G0W0@r²SCAN gives monoclinic Na<sub>2</sub>MgSiO<sub>4</sub> (Pc, monoclinic) a theoretical band gap by G0W0 of 7.40 eV.
G0W0@r²SCAN gives cubic SrTiO<sub>3</sub> a theoretical band gap by G0W0 of 3.67 eV. Experiment gives SrTiO3 (Pm-3m) a band gap of 3.2 eV (powder, photoelectrochemical photocurrent spectrum).
G0W0@r²SCAN predicts that orthorhombic KNaSiF<sub>6</sub> (Pnma, orthorhombic) has a theoretical band gap by G0W0 of 12.91 eV.
G0W0@r²SCAN gives Bi4Te3Se3 (Cm) a theoretical band gap by G0W0 of 0.57 eV.
G0W0@r²SCAN gives trigonal calcium zinc nitride (CaZn<sub>2</sub>N<sub>2</sub>) (P-3m1, trigonal) a theoretical band gap by G0W0 of 2.01 eV. As measured, CaZn2N2 (P-3m1) has a band gap of 1.9 eV (crystalline CaZn2N2, powder, 300 K, optical absorption).
G0W0@r²SCAN predicts that GaAlCl4 (Pnna) has a theoretical band gap by G0W0 of 6.82 eV.
G0W0@r²SCAN predicts that Ba3Hf2O7 (I4/mmm) has a theoretical band gap by G0W0 of 5.69 eV.
G0W0@r²SCAN predicts that cubic Al<sub>4</sub>SbAs<sub>3</sub> (P-43m, cubic) has a theoretical band gap by G0W0 of 1.70 eV.